Simulation summary

At the DFT (PBEsol) level, InN4ScY2 (No. 160) shows a lattice parameter a of 3.352 angstrom and a c-axis length of 32.23 angstrom.
According to DFT (PBEsol), CrCo2 (I4/mmm) has a lattice parameter a of 2.441 angstrom, a c-axis length of 10.32 angstrom, a ρ of 9.172 g cm⁻³, a mean nearest-neighbour distance of 2.435 angstrom and a shortest nearest-neighbor distance of 2.435 angstrom.
At the r2SCAN meta-GGA level, O substituting for N (next to 3 Si) in Ge3Si3N8 (P-6) (1 in 16) shows a lattice parameter a of 7.886 angstrom, a c-axis length of 2.995 angstrom, a mean distance between the dopant and its 3 nearest neighbours of 1.807 angstrom and a relative change in volume per atom of 1.729 %.
At the DFT (PBEsol) level, Sr (No. 229) shows a lattice parameter a of 4.677 angstrom. When it is measured, a = 4.85 Å (γ (bcc), high-temperature phase).
According to DFT-LDA, AlAsIn5Sb5 (No. 1) has a lattice parameter a of 4.479 angstrom, a b lattice parameter of 8.962 angstrom, a c-axis length of 10.02 angstrom, a ρ of 5.592 g cm⁻³, a mean nearest-neighbour distance of 2.694 angstrom and a mean bond length at the As site for 4-fold coordination of 2.658 angstrom.
At the DFT (PBE) level, Sn_Sb in marcasite-type RuSb2 (dopant: Sn, 25%) shows a lattice parameter a of 6.124 angstrom, a b lattice parameter of 6.712 angstrom, a c-axis length of 3.214 angstrom, a mean distance between the dopant and its 6 nearest neighbours of 2.925 angstrom and a relative change in volume per atom of 1.004 %.
At the DFT (PBE) level, Ba2O9SrTi3 (No. 99) shows a lattice parameter a of 3.971 angstrom and a c-axis length of 12.43 angstrom.
According to r2SCAN meta-GGA, Ta_Mo (next to 6 Mo and 2 W) in Mo4W (No. 12) (dopant: Ta, 3.57%) has a lattice parameter a of 13.01 angstrom, a b lattice parameter of 4.469 angstrom, a c-axis length of 2.736 angstrom, a mean distance between the dopant and its 8 nearest neighbours of 2.756 angstrom and a relative change in volume per atom of 0.351 %.
At the r2SCAN+rVV10 level, BrGe3I5 (No. 156) shows a lattice parameter a of 4.188 angstrom and a c-axis length of 20.48 angstrom.
At the DFT (PBE) level, CoIrRu2 (No. 156) shows a lattice parameter a of 2.705 angstrom and a c-axis length of 25.34 angstrom.
At the DFT (PBEsol) level, Ga_Ti in HfO9Sr3Ti2 (No. 65) (1/4 substitution) shows a lattice parameter a of 5.595 angstrom, a b lattice parameter of 16.78 angstrom, a c-axis length of 3.993 angstrom, a mean distance between the dopant and its 6 nearest neighbours of 1.987 angstrom and a relative change in volume per atom of 0.147 %.
According to r2SCAN meta-GGA, Ag2Ge2Sr (No. 139) has a lattice parameter a of 4.458 angstrom and a c-axis length of 10.81 angstrom. Measurements on it find a = 4.45, c = 10.85 Å (diffraction).